Simulation summary

compound  symmetry  case  method  remark  result  experimental value
rhombohedral Sn2Ge3SeTe4  R3m  -  r2SCAN+rVV10  -  average volume per atom 28.2 Å³/atom  -
monoclinic LaThN2I  P2_1/m  2 GPa  DFT-HSE06  -  lowest ω_opt(Γ) (< 0 if imaginary) 40.64 cm-1  -
InAl3Se4  P63mc  at 4.5 GPa  HSE06+D3(BJ)  without LO-TO splitting  highest-frequency Γ mode without LO–TO splitting 500 cm-1  -
tetragonal PbS2  I4/mcm  -  MACE-MPA-0 (machine-learned potential)  -  lowest ω_opt(Γ) (< 0 if imaginary) 31.76 cm-1  -
monoclinic Ga2STe2  Cc  -  PET-OMat-S (machine-learned potential)  -  ΔHf -0.43 eV atom⁻¹  -
rhombohedral ZnTiF6  R-3  -  DFT-PBEsol  -  lowest ω_opt(Γ) (< 0 if imaginary) 63.26 cm-1; one-third of the trace of the high-frequency dielectric tensor 2.608; static refractive index n(0) averaged over directions 1.615; birefringence Δn (ne − no) 0.008  -
trigonal CsHgInF6  P312  -  DFT-HSE06  -  theoretical minimum direct band gap 5.065 eV  -
tetragonal SnHg2ZnS4  I-42m  -  mBEEF  -  theoretical electronic band gap 0.75 eV  -
Hg5S2Se3  R3m  -  r2SCAN+SOC  -  ΔHf -0.26 eV atom⁻¹  -
kesterite Cu2ZnGeS4  -  biaxially strained by +1.5% in the (110) plane  PBE0-1/3  -  theoretical electronic band gap 3.32 eV  unstrained Cu2ZnGeS4 (I-4): band gap 2.11 eV (10 K, optical transmission)
HfIr2Cu  P4/mmm  -  optPBE-vdW  without LO-TO splitting  highest-frequency Γ mode without LO–TO splitting 196 cm-1  -
TlIn4Br3I2  C2/m  -  DFT-PBEsol  doubtful  one-third of the trace of the high-frequency dielectric tensor 7.155; static refractive index n(0) averaged over directions 2.675  -